Calculated properties

With DFT-r2SCAN, we obtain for the (20-21) surface plane of Fe3ScB2 (space group P6/mmm, No. 191) a work function of 4.2 eV. With the RPA on a reaction (on r2SCAN's orbitals), we obtain for Ga5CuRh6 (space group Cmmm, No. 65) a RPA reaction energy for release of solid Ga of 1.59 eV per Ga atom. With DFT-r2SCAN, we obtain for Na3ScB2O6 (space group P2_1/c, No. 14) a volume of 11 Å³/atom. Experimentally, it has a volume of 11.13 Å³/atom (153 K, diffraction). With DFT-r2SCAN, we obtain for KCu2VS4 (space group Ama2) a reaction energy for loss of solid sulfur of 1.05 eV per S atom and a first-stage gravimetric sulfur release capacity of 8.3 %. Calculations on Al2Hg3Se6 (space group R3, No. 146) with DFT-r2SCAN yield a net magnetic moment μ of 0.0 μ_B/atom. Calculations on BN (space group F-43m) with DFT-r2SCAN yield a modulus of elasticity in shear of 403 GPa and a Young's modulus of 901 GPa. In the lab, it shows a shear modulus of 409 GPa (cubic) and a Young's modulus of 890 GPa (cubic, polycrystal, sintered single-phase compact). Calculations on Hg2AgYF8 (space group I422, No. 97) with AFQMC on the volume (with the RPA's size correction) yield an AFQMC equilibrium volume of 14.20 Å³/atom and a ΔV/V (AFQMC − DFT) of -1.0 %. Calculations on dolomite-type SrSnB2O6 (space group R-3, No. 148) with DFT-r2SCAN yield a volume of 12 Å³/atom. In the lab, SrSnB2O6 (R-3) shows a volume of 11.82 Å³/atom (diffraction).